formula & symmetry & system & functional & remark & result & measured \\
\hline
HfTaS2Se2 & No. 6 & (100) in-plane biaxial strain of -1.5% & PBE+D3(BJ) & - & computed band gap 0.00 eV & - \\
Mg3Pb5S7Se & No. 160 & (0001) in-plane biaxial strain of +1.6%, no out-of-plane cell relaxation & PBE0 & - & computed band gap 1.28 eV & - \\
InP & - & - & DFT-HSE06 & - & computed smallest direct gap 1.231 eV & band gap = 1.35 eV (cubic (-43m)) \\
Zr2Si3C3Sn2 & No. 160 & - & DFT (LDA) & - & volume 15.9 Å³/atom & - \\
LiNbNCl & No. 187 & under an applied pressure of 12 GPa & DFT-PBEsol & - & volume 11.6 Å³/atom & - \\
LiVO3 & No. 15 & - & PBE+U & - & volume 12.3 Å³/atom & - \\
Zr4S3Se5 & No. 156 & lattice parameters set to Pt4S3Se5 values & HSE03 & - & computed band gap 0.00 eV & - \\
AuBr & P42/ncm & -2% uniaxial strain along [100] & HSE06@PBE & - & computed smallest direct gap 2.383 eV & - \\
HgCd2SeTe2 & I-4m2 & - & PET-OMat-S (machine-learned potential) & - & shear modulus (Hill average) 14.26 GPa; Young's modulus (Hill average) 37.91 GPa; elastic constant C11 60.83 GPa; elastic constant C12 19.70 GPa; elastic constant C13 31.44 GPa; elastic constant C33 45.68 GPa & - \\
SnO2 & No. 154 & lattice parameters set to TiO2 values & DFT-PBE & without LO-TO splitting & highest zone-center phonon frequency 724 cm-1 & unstrained SnO2 (rutile, P42/mnm): highest zone-centre phonon = 777 cm⁻¹ (single crystal, B2g mode) \\
Cs2Sn2Cl3Br3 & No. 8 & - & DFT-r2SCAN & - & computed band gap 0.93 eV & CsSnCl1.5Br1.5 (alloy, Pm-3m): band gap = 2.26 eV (diffuse reflectance) \\
cubic HfO2 & - & - & DFT-PBEsol & - & density 11.05 g/cm³; mean distance to the nearest neighbour 2.174 Å; lattice constant a 5.020 Å; mean distance from the Hf site to its 8 nearest neighbours 2.174 Å & density = 10.3 g/cm³ (fluorite, high-temperature phase), a = 5.08 Å (cubic fluorite) \\
NiFe & No. 187 & - & r2SCAN+rVV10 & - & density of states within about 0.2 eV of the Fermi level 0.723 states/eV per atom; mean Fermi velocity 3.797 10⁵ m/s; spin polarisation near the Fermi level -63.56 %; largest spin moment on one atom 2.751 μB & NiFe (alloy, Fm-3m): ordered moment = 2.6 μB (for Fe, neutron diffuse scattering) \\
CoPt & No. 221 & - & PET-OMat-S (machine-learned potential) & doubtful: the cell is unstable against strain in DFT & elastic constant C11 90.32 GPa; elastic constant C12 232.3 GPa; elastic constant C44 127.9 GPa & - \\
CuGaTi2S6 & No. 123 & - & MACE-MPA-0 (machine-learned potential) & without LO-TO splitting & highest zone-center phonon frequency 379 cm-1 & - \\
CoNi3Al4 & No. 166 & (0001) in-plane biaxial strain of +1.5% & DFT-PBE & - & volume 12.3 Å³/atom & - \\
Zn4SnSiO8 & No. 82 & - & PBE0@PBE & - & computed band gap 4.37 eV & - \\
laitakarite (Bi4Se3) & R-3m & - & GFN1-xTB (tight binding) & - & volume 27.4 Å³/atom & volume = 30.08 Å³/atom (diffraction) \\
TiP2S6 & No. 43 & - & DFT-PBEsol & - & computed band gap 1.39 eV & - \\
15R-SiC & R3m & - & DFT-r2SCAN & - & hole mass (harmonic mean over directions) 0.594 m_e & SiC (alpha, wurtzite, P63mc): hole mass = 1 m_e (300 K) \\
As4P3Cl3 & Pc & +0.75% biaxial strain in the (001) plane & PBE+D3 & - & mean electron effective mass 0.51 m_e & - \\
MnFePtCo5 & No. 47 & under uniaxial strain of -2% in the [010] direction & DFT-PBE & - & net magnetic moment 1.76 μB/atom & - \\
MgZnO2 & No. 156 & - & WC & - & computed band gap 1.25 eV & Mg0.5Zn0.5O (alloy): band gap = 4.5 eV (film) \\
FeCo2NiB2 & Cm & +2.4% shear strain between [010] and [100] & DFT-PBEsol & - & density of states within about 0.2 eV of the Fermi level 1.044 states/eV per atom; spin polarisation near the Fermi level -45.37 %; largest spin moment on one atom 1.805 μB; energy relative to the unstrained cell 1.685 meV/atom; shear stress 2.671 GPa & - \\